Task: estimate the PBEsol result for Hf8CN3 (space group C222) (at 4 gigapascals).
Answer: cell parameter a 6.254 angstrom, cell length b 9.267 angstrom, unit-cell parameter c 6.257 angstrom, D_calc 13.57 g cm⁻³, average nearest-neighbor distance ⟨dNN⟩ 2.194 angstrom and ⟨dNN⟩ (Hf site, 3-fold coordination) 2.208 angstrom

Task: estimate the PBEsol result for rhombohedral LaGaO3 (+0.75% equibiaxial strain in (0001)).
Answer: cell parameter a 5.568 angstrom, unit-cell parameter c 13.21 angstrom, D_calc 7.211 g cm⁻³, average nearest-neighbor distance ⟨dNN⟩ 2.069 angstrom, shortest La nearest-neighbour distance 2.405 angstrom and longest La bond length in the first coordination shell 2.405 angstrom
Experiment gives unstrained LaGaO3 (R-3c) a = 5.543, c = 13.433 Å (diffraction). Experiment gives unstrained LaGaO3 (perovskite, Pnma) a density of 7.208 g/cm³ (from unit-cell volume).

Task: estimate the PBEsol result for LiCuS (space group F-43m) (at 12 GPa).
Answer: cell parameter a 5.270 angstrom, D_calc 4.653 g cm⁻³, average nearest-neighbor distance ⟨dNN⟩ 2.282 angstrom, shortest Cu nearest-neighbour distance 2.282 angstrom, longest Cu bond length in the first coordination shell 2.282 angstrom and volume change -11.20 %

Q: What does PBE give for C54-TiSi2 (+1.5% equibiaxial strain in (010))?
A: The cell parameter a is 4.880 angstrom, the cell length b is 8.251 angstrom, the unit-cell parameter c is 8.687 angstrom, the D_calc is 3.951 g cm⁻³, the average nearest-neighbor distance ⟨dNN⟩ is 2.576 angstrom and the shortest Ti nearest-neighbour distance is 2.593 angstrom.
As measured, TiSi2 (Fddd) has a = 4.8, b = 8.268, c = 8.552 Å (diffraction, on the paper's own axes). As measured, unstrained TiSi2 (orthorhombic, Fddd) has a density of 4.13 g/cm³ (X-ray density).

Task: estimate the PBE result for Bi3AsO7 (space group P-1) (-1% equibiaxial strain in (001)).
Answer: cell parameter a 6.384 angstrom, cell length b 7.070 angstrom, unit-cell parameter c 7.612 angstrom, D_calc 8.438 g cm⁻³, average nearest-neighbor distance ⟨dNN⟩ 2.006 angstrom and shortest As nearest-neighbour distance 1.833 angstrom

Task: estimate the PBEsol result for InGa2P3 (space group P3m1).
Answer: cell parameter a 3.945 angstrom, unit-cell parameter c 9.709 angstrom, D_calc 4.406 g cm⁻³, average nearest-neighbor distance ⟨dNN⟩ 2.380 angstrom, shortest Ga nearest-neighbour distance 2.344 angstrom and longest Ga bond length in the first coordination shell 2.397 angstrom

Task: estimate the r2SCAN result for beta-ThAs2.
Answer: cell parameter a 4.106 angstrom, unit-cell parameter c 8.624 angstrom, D_calc 8.721 g cm⁻³ and average nearest-neighbor distance ⟨dNN⟩ 2.959 angstrom
In the lab, it shows a = 4.086, c = 8.575 Å (Cu2Sb type).

Task: estimate the PBE+U result for BaSrNiO3 (space group C2/c).
Answer: cell parameter a 5.707 angstrom, cell length b 11.32 angstrom, unit-cell parameter c 12.27 angstrom and β (conventional cell) 94.80 degrees

Q: What does PBE give for the zinc indium gallium oxide Zn3InGaO6 (space group R3m)?
A: The cell parameter a is 3.339 angstrom, the unit-cell parameter c is 42.05 angstrom, the D_calc is 5.849 g cm⁻³ and the average nearest-neighbor distance ⟨dNN⟩ is 2.003 angstrom.

Task: estimate the PBE result for a sheet of MoO3 (-0.5% uniaxial strain in its plane, at right angles to a shortest lattice vector).
Answer: cell parameter a 3.682 angstrom, cell length b 3.910 angstrom, average nearest-neighbor distance ⟨dNN⟩ 1.767 angstrom, out-of-plane distance between the outermost atoms 6.396 angstrom, shortest Mo nearest-neighbour distance 1.680 angstrom and longest Mo bond length in the first coordination shell 2.173 angstrom

Q: What does PBE+D3(BJ) give for HfSSe (space group P2/m) (-3% equibiaxial strain in (100))?
A: The cell parameter a is 6.018 angstrom, the cell length b is 3.548 angstrom, the unit-cell parameter c is 6.130 angstrom, the D_calc is 7.348 g cm⁻³, the average nearest-neighbor distance ⟨dNN⟩ is 2.558 angstrom and the shortest Se nearest-neighbour distance is 2.638 angstrom.

Q: What does PBE give for mawbyite (H2PbFe2As2O10) (magnetic ordering: ferromagnetic)?
A: The cell parameter a is 9.278 angstrom, the cell length b is 6.287 angstrom, the unit-cell parameter c is 7.728 angstrom, the D_calc is 5.101 g cm⁻³, the average nearest-neighbor distance ⟨dNN⟩ is 1.628 angstrom and the β (conventional cell) is 114.4 degrees.
Measurements on H2PbFe2As2O10 (C2/m) find a = 9.066, b = 6.286, c = 7.564 Å (X-ray structure refinement, on the paper's own axes). Measurements on H2PbFe2As2O10 (carminite, Cccm) find a density of 5.22 g/cm³ (natural mineral, Western Australia).

Q: What does PBEsol give for the hafnium niobium nitride HfNb4N5 (space group Immm) (at 10 gigapascals)?
A: The cell parameter a is 3.069 angstrom, the cell length b is 4.325 angstrom, the unit-cell parameter c is 15.64 angstrom, the D_calc is 9.918 g cm⁻³, the average nearest-neighbor distance ⟨dNN⟩ is 2.161 angstrom and the shortest Hf nearest-neighbour distance is 2.153 angstrom.

Q: What does LDA give for the chromium tungsten boride CrWB2 (space group Amm2) (+1.2% equibiaxial strain in (100))?
A: The cell parameter a is 2.951 angstrom, the cell length b is 3.065 angstrom, the unit-cell parameter c is 8.208 angstrom, the D_calc is 11.52 g cm⁻³, the average nearest-neighbor distance ⟨dNN⟩ is 2.010 angstrom and the shortest B nearest-neighbour distance is 1.785 angstrom.

Task: estimate the PBE+D3(BJ) result for GaTaAs2Cl2 (space group Pm) (at 1 GPa).
Answer: cell parameter a 5.663 angstrom, cell length b 3.500 angstrom, unit-cell parameter c 6.308 angstrom, D_calc 6.279 g cm⁻³, average nearest-neighbor distance ⟨dNN⟩ 2.533 angstrom and Cl-site bond distance averaged over the first neighbor shell 2.608 angstrom

Q: What does PBEsol give for intermetallic InBi (space group Pmmn) (-3% equibiaxial strain in (001))?
A: The cell parameter a is 5.383 angstrom, the cell length b is 6.015 angstrom, the unit-cell parameter c is 3.526 angstrom, the D_calc is 9.420 g cm⁻³, the average nearest-neighbor distance ⟨dNN⟩ is 3.094 angstrom and the shortest In nearest-neighbour distance is 3.094 angstrom.

Q: What does PBEsol give for the yttrium hafnium carbide YHfC4 (space group Pmmm) (+1% equibiaxial strain in (001))?
A: The cell parameter a is 2.761 angstrom, the cell length b is 3.651 angstrom, the unit-cell parameter c is 6.103 angstrom, the D_calc is 8.515 g cm⁻³, the average nearest-neighbor distance ⟨dNN⟩ is 1.892 angstrom and the shortest Y nearest-neighbour distance is 2.743 angstrom.

Q: What does PBE+D3(BJ) give for ordered W0.25Mo0.75SSe (space group P3m1)?
A: The cell parameter a is 3.211 angstrom, the unit-cell parameter c is 24.85 angstrom, the D_calc is 6.851 g cm⁻³, the average nearest-neighbor distance ⟨dNN⟩ is 2.456 angstrom, the shortest Mo nearest-neighbour distance is 2.404 angstrom and the longest Mo bond length in the first coordination shell is 2.523 angstrom.

Task: estimate the PBEsol result for intermetallic Fe2Co2Ni (space group R3m).
Answer: cell parameter a 2.465 angstrom, unit-cell parameter c 30.53 angstrom, D_calc 8.939 g cm⁻³, average nearest-neighbor distance ⟨dNN⟩ 2.446 angstrom, shortest Ni nearest-neighbour distance 2.465 angstrom and longest Ni bond length in the first coordination shell 2.477 angstrom

Q: What does LDA give for In2Al2N3P (space group Pmm2) (under uniaxial strain of +3% in the [100] direction)?
A: The cell parameter a is 3.491 angstrom, the cell length b is 3.515 angstrom, the unit-cell parameter c is 9.557 angstrom, the D_calc is 5.049 g cm⁻³, the average nearest-neighbor distance ⟨dNN⟩ is 2.045 angstrom and the shortest N nearest-neighbour distance is 1.941 angstrom.

Q: What does PBE give for intermetallic RhNiCu (space group I4mm) (+1% equibiaxial strain in (001))?
A: The cell parameter a is 2.676 angstrom, the unit-cell parameter c is 10.50 angstrom, the D_calc is 9.942 g cm⁻³, the average nearest-neighbor distance ⟨dNN⟩ is 2.536 angstrom, the shortest Rh nearest-neighbour distance is 2.556 angstrom and the longest Rh bond length in the first coordination shell is 2.676 angstrom.

Q: What does PBEsol give for the niobium manganese carbide NbMnC (space group Pnc2) (under uniaxial strain of +1.2% in the [001] direction)?
A: The cell parameter a is 5.083 angstrom, the cell length b is 4.602 angstrom, the unit-cell parameter c is 5.990 angstrom, the D_calc is 7.577 g cm⁻³, the average nearest-neighbor distance ⟨dNN⟩ is 2.046 angstrom and the shortest C nearest-neighbour distance is 2.036 angstrom.

Task: estimate the PBEsol result for ordered CdS0.4Se0.4Te0.2 (space group I-4m2).
Answer: cell parameter a 4.303 angstrom, unit-cell parameter c 30.20 angstrom, D_calc 5.416 g cm⁻³, average nearest-neighbor distance ⟨dNN⟩ 2.600 angstrom, shortest S nearest-neighbour distance 2.552 angstrom and longest S bond length in the first coordination shell 2.556 angstrom

Q: What does PBE give for ordered W0.5Mo0.5N (space group P-3m1) (under uniaxial strain of -1.5% in the [0001] direction)?
A: The cell parameter a is 2.864 angstrom, the unit-cell parameter c is 5.653 angstrom, the D_calc is 12.73 g cm⁻³, the average nearest-neighbor distance ⟨dNN⟩ is 2.172 angstrom, the shortest N nearest-neighbour distance is 2.169 angstrom and the longest N bond length in the first coordination shell is 2.182 angstrom.

Task: estimate the PBEsol result for the scandium indium oxide ScInO3 (space group R32) (at 8 gigapascals).
Answer: cell parameter a 5.341 angstrom, unit-cell parameter c 14.15 angstrom, D_calc 5.922 g cm⁻³, average nearest-neighbor distance ⟨dNN⟩ 2.064 angstrom, shortest Sc nearest-neighbour distance 2.039 angstrom and longest Sc bond length in the first coordination shell 2.155 angstrom

Q: What does PBE give for YSc2N3 (space group P-3m1)?
A: The cell parameter a is 3.287 angstrom, the unit-cell parameter c is 8.047 angstrom, the D_calc is 4.870 g cm⁻³ and the average nearest-neighbor distance ⟨dNN⟩ is 2.309 angstrom.

Q: What does PBE+U give for Na2CrO2F (space group P-3m1)?
A: The cell parameter a is 3.087 angstrom and the unit-cell parameter c is 16.34 angstrom.

Q: What does PBE give for the magnesium hafnium tantalum oxide MgHfTa2O8 (space group P2)?
A: The cell parameter a is 4.806 angstrom, the cell length b is 5.762 angstrom, the unit-cell parameter c is 5.131 angstrom, the D_calc is 8.097 g cm⁻³, the average nearest-neighbor distance ⟨dNN⟩ is 1.970 angstrom and the β (conventional cell) is 91.23 degrees.

Q: What does PBE+U give for calcite-type FeBO3 (space group R-3c)?
A: The cell parameter a is 4.672 angstrom and the unit-cell parameter c is 14.71 angstrom.
Experimentally, FeBO3 (R-3c) has a = 4.626, c = 14.493 Å (rhombohedral calcite structure, single crystal).

Q: What does PBEsol give for ordered Mg0.5Zn0.5O (space group C2/m)?
A: The cell parameter a is 9.951 angstrom, the cell length b is 3.002 angstrom, the unit-cell parameter c is 5.183 angstrom, the D_calc is 5.301 g cm⁻³, the average nearest-neighbor distance ⟨dNN⟩ is 2.108 angstrom and the β (conventional cell) is 99.99 degrees.

Q: What does PBEsol give for the copper zinc tin oxide Cu2ZnSnO4 (space group P-3m1) (-0.8% equibiaxial strain in (0001))?
A: The cell parameter a is 3.221 angstrom, the unit-cell parameter c is 11.51 angstrom, the D_calc is 6.025 g cm⁻³, the average nearest-neighbor distance ⟨dNN⟩ is 1.886 angstrom, the shortest O nearest-neighbour distance is 1.763 angstrom and the longest O bond length in the first coordination shell is 1.877 angstrom.

Task: estimate the PBEsol result for the yttrium niobium oxide YNbO4 (space group P-4m2) (at 8 gigapascals).
Answer: cell parameter a 3.518 angstrom, unit-cell parameter c 5.242 angstrom, D_calc 6.292 g cm⁻³, average nearest-neighbor distance ⟨dNN⟩ 2.083 angstrom, shortest O nearest-neighbour distance 2.011 angstrom and longest O bond length in the first coordination shell 2.520 angstrom
As measured, YNbO4 (β-fergusonite, C2/c) at ambient pressure has a density of 5.57 g/cm³ (calculated from cell).